DFT results

formula  symmetry  system  experiment  functional  mean atomic volume [Å³ per atom]
ordered Ge0.5Si0.5O2  C2, monoclinic  at 4 GPa  -  PET-OMat-S (machine-learned potential)  14
fcc Ir  Fm-3m, cubic  -  volume 14.15 Å³/atom (diffraction)  PBEsol  14
AlTaO4  C2/m, monoclinic  -  volume 11.73 Å³/atom (diffraction)  MACE-MPA-0+D3(BJ) (machine-learned potential)  12
ZnIn2SnO6  P-6m2, hexagonal  at 15 GPa  -  PBE  12
ordered KTa0.5Nb0.5O3  P4mm, tetragonal  -1% biaxial strain in the (001) plane  -  r2SCAN  13
ordered Cd0.5Zn0.5Te  R3m, rhombohedral  -0.75% biaxial strain in the (0001) plane  -  LDA  30
HfSiSe  P4/nmm, tetragonal  -1% biaxial strain in the (001) plane  unstrained HfSiSe (P4/nmm): volume 18.27 Å³/atom (diffraction)  PBEsol  17
TiCu  P-6m2  -1.6% biaxial strain in the (0001) plane  unstrained TiCu (P4/mmm): volume 14.08 Å³/atom (diffraction)  LDA  13